DFT results

HgCa$_2$O$_3$ (space group R$\bar{3}$m) by DFT-LDA → directionally averaged hole effective mass (harmonic mean) 1.052 m₀
CdBaOPo (space group P6$_3$mc) by r2SCAN meta-GGA → formation energy from the elements -1.6 eV/atom
LiKO (space group I4/mmm) by HSE06 hybrid DFT → computed lowest direct band-gap energy E$_{dir}$ 2.859 eV
La2O2ClBr (space group P4mm) by MACE-MPA-0 (machine-learned potential) → volume 21 Å³ per atom
SrH2PbO2BrCl (space group Cm), +2% uniaxial strain along [100] by r2SCAN meta-GGA → total (electronic + ionic) dielectric constant 12
MgTaAu2 (space group I4/mmm), on the lattice of MgTaIr2 by r2SCAN meta-GGA → electron-phonon resistivity at 300 K 24 μΩ cm
Ag$_3$Zr$_2$ (space group P4/nmm) by r2SCAN meta-GGA → min. optical phonon freq. at Γ (imag. as negative) 54.12 cm-1
sodium sulfate (space group I$\bar{4}$2m) by DFT (PBEsol) (remark: without LO-TO splitting) → top zone-centre optical mode 1091 cm-1 [experiment: Na2SO4 (thenardite, Fddd): highest zone-centre phonon = 1154 cm⁻¹ (Raman spectroscopy)]